Computed values

- InAl₅As₃P₃ (P3m1), (0001) plane strained biaxially by -3%, remaining dimensions unchanged: PET-OMAD-S (machine-learned potential) (remark: without LO-TO splitting) highest Γ-point phonon frequency 469 cm-1
- open-framework Si (Si24), under biaxial strain of -1% in the (010) plane: DFT-r2SCAN (remark: without LO-TO splitting) highest Γ-point phonon frequency 545 cm-1 [experimental value: unstrained Si (Fd-3m): highest zone-centre phonon 520 cm⁻¹ (Raman scattering)]
- ordered Mg₀.₈Zn₀.₂Se (R3m): HISS (remark: without LO-TO splitting) highest Γ-point phonon frequency 342 cm-1
- GaAl₂B₂N₅ (Cm), sheared by +1.8% between the [001] and [010] axes: PET-MAD-S 1.6 (machine-learned potential) (remark: without LO-TO splitting) highest Γ-point phonon frequency 1015 cm-1
- 1T-Gd₂CCl₂ (P3̄m1): HSE06+D3(BJ) (remark: without LO-TO splitting) highest Γ-point phonon frequency 525 cm-1
- ordered In₀.₅Ga₀.₅Se (P3m1), sheared by +1.5% between the [112̄0] and [0001] axes: rVV10 (remark: without LO-TO splitting) highest Γ-point phonon frequency 249 cm-1
- Sc₃Pb₂ (R3̄m): DFT-r2SCAN (remark: without LO-TO splitting) highest Γ-point phonon frequency 265 cm-1
- MgGa2HfO6 (R3), +2.4% uniaxial strain along [11-20], other dimensions held: DFT-r2SCAN (remark: without LO-TO splitting) highest Γ-point phonon frequency 671 cm-1
- WAlO₄ (Cmmm), (010) plane strained biaxially by +3.6%, remaining dimensions unchanged: DFT-HSE06 (remark: without LO-TO splitting) highest Γ-point phonon frequency 811 cm-1
- Ga₂Se₃ (I4₁md), (001) plane strained biaxially by +2.4%, remaining dimensions unchanged: DFT-PBEsol (remark: without LO-TO splitting) highest Γ-point phonon frequency 292 cm-1
- Sc₄In₃N₇ (R3m): PET-OMat-S+D3(BJ) (machine-learned potential) (remark: without LO-TO splitting) highest Γ-point phonon frequency 629 cm-1
- ZrSnPtS6 (P3m1), +1.5% shear strain between [1-100] and [0001]: rVV10 (remark: without LO-TO splitting) highest Γ-point phonon frequency 339 cm-1
- CdTe, uniaxially strained by +1.5% along [110]: DFT-r2SCAN (remark: without LO-TO splitting) highest Γ-point phonon frequency 136 cm-1 [experimental value: unstrained CdTe (F-43m): highest zone-centre phonon 141 cm⁻¹ (Raman scattering)]
- Sn2Si7C (R3m): DFT-r2SCAN (remark: without LO-TO splitting) highest Γ-point phonon frequency 723 cm-1
- RbNa2BN2 (I4/mmm): PET-MAD-S 1.6 (machine-learned potential) (remark: without LO-TO splitting) highest Γ-point phonon frequency 1653 cm-1
- ordered InP₀.₂As₀.₆Sb₀.₂ (Imm2): DFT-PBEsol (remark: without LO-TO splitting) highest Γ-point phonon frequency 291 cm-1